Compound	Symmetry	lab value	Method	Atomic volume [Å³ per atom]
mercury(II) orthoborate	R-3c	volume = 13.55 Å³/atom (293 K, diffraction)	r²SCAN	14.0
niobium dioxide chloride	Pnma	-	r2SCAN+rVV10	15.9
Li2FeTcO6	R-3	-	r2SCAN+U	9.8
PbPt(CN)4	P2/c	-	r2SCAN+rVV10	17.4
gallium phosphate	I-4	GaPO4 (P3121): volume = 12.60 Å³/atom (173 K, diffraction)	r²SCAN	14.9
triiron silicide	P63/mmc	Fe3Si (Fm-3m): volume = 11.24 Å³/atom (diffraction)	r²SCAN	11.4
BaAu2H (barium gold hydride)	P-6m2	-	r²SCAN	22.2
Cs2OsO4 (cesium osmium oxide)	P21/c	-	r²SCAN	23.2